[DFT (r2SCAN)] ordered Rb₀.₅Na₀.₅ZnAs in P3̄m1: cell volume per atom = 24.8 A^3/atom
[SevenNet-l3i5 (machine-learned potential)] Cu3TaS4 in P-43m: cell volume per atom = 18.4 A^3/atom
[HISS] Y₂Mn₃RuSi₄ in C222 (remark: doubtful): cell volume per atom = 17.3 A^3/atom
[DFT-PBEsol] ZnAlAsSe in R3m: cell volume per atom = 22.6 A^3/atom
[rVV10] WSe₂ in R3̄m: cell volume per atom = 21.1 A^3/atom; vs measured: WSe2 (P63/mmc): volume 20.26 Å³/atom (diffraction)
[HSE06+D3(BJ)] La₂SeF₂Cl₂ in R3̄m, +2.4% [11̄00] uniaxial strain: cell volume per atom = 21.9 A^3/atom
[DFT (r2SCAN)] AgInCl₄ in I4̄, at 1.5 gigapascals: cell volume per atom = 26.9 A^3/atom
[N12] CuHg₂GaTe₃S in Cm: cell volume per atom = 28.5 A^3/atom
[hybrid DFT (HSE06)] NaZrAsO₅ in C2/c: cell volume per atom = 13.8 A^3/atom
[rev-vdW-DF2] NaLuO2 in P63/mmc: cell volume per atom = 13.3 A^3/atom
[HISS] CuIn₂SnBi in P3m1: cell volume per atom = 25.6 A^3/atom
[DFT-PBEsol] Pt₄Zn in I4/m: cell volume per atom = 14.7 A^3/atom